Calculated properties

At the DFT (r2SCAN) level, La2Mn2O3Se2 (I4/mmm) shows a heat of formation of -2.54 eV atom⁻¹. At the DFT (r2SCAN) level, Sc2CBr (P6_3/mmc) shows a −ΔE for reaction with Mg(s) of 0.00 eV atom⁻¹. At the DFT (PBE) level, RaFe2AsP (I4mm) shows a volume per atom of 19.7 Å3/atom. According to DFT (r2SCAN), Sc2NBr (P6_3/mmc) has a volume per atom of 16.0 Å3/atom. According to r2SCAN+U, CrVO3 (R-3) has an in-plane strain for the best match to the Ni(111) substrate without symmetry breaking of 1.4 %, a minimum matching area on Ni(111) within 2% lattice mismatch of 21 Å², a misfit strain ε on Ni(111) (optimal simple match with symmetry preserved) of 1.4 % and an in-plane strain for the best simple epitaxial match to the nickel (111) substrate of 1.4 %. At the DFT (r2SCAN) level, Be3Co2S5 (I-4m2) shows a volume per atom of 15.8 Å3/atom. When CoBr2 (P-3m1) is measured, the ordered moment is 2.8 μB (hexagonal, for Co, neutron diffraction). At the DFT (r2SCAN) level, CoBr2 (P-3m1) shows a max. atomic moment of 2.59 μB, a magnetic polarization J of 0.00 T and an energetic preference for ferromagnetism over the lowest-lying alternative ordering of -2 meV per magnetic atom. At the DFT (r2SCAN) level, LaMn2O6 (P-31m) shows a max. atomic moment of 2.25 μB, a magnetic polarization J of 0.54 T, an absolute value of the spin polarization at E_F of 100 % and an energetic preference for ferromagnetism over the lowest-lying alternative ordering of 13 meV per magnetic atom. According to r2SCAN+U+rVV10, MnCl (Pm-3m) has a calculated density of 3.49 g/cm^3 and a decomposition energy (negative if stable) of 896 meV per atom. Experimentally, LaAlO3 (perovskite, R-3c) has a band gap of 5.6 eV. At the DD-r2SCANH with spin-orbit coupling level, cubic lanthanum aluminium oxide (Pm-3m) shows a calculated electronic band gap of 5.76 eV. When LaCo2As2 (I4/mmm) is measured, the volume is 17.21 Å³/atom (298 K, diffraction). At the DFT (r2SCAN) level, LaCo2As2 (I4/mmm) shows a volume per atom of 17.3 Å3/atom. According to DFT (r2SCAN), Mn4Co3Ni2Al6 (I4/mmm) has a max. atomic moment of 3.78 μB, a magnetic polarization J of 0.02 T and an absolute value of the spin polarization at E_F of 1 %.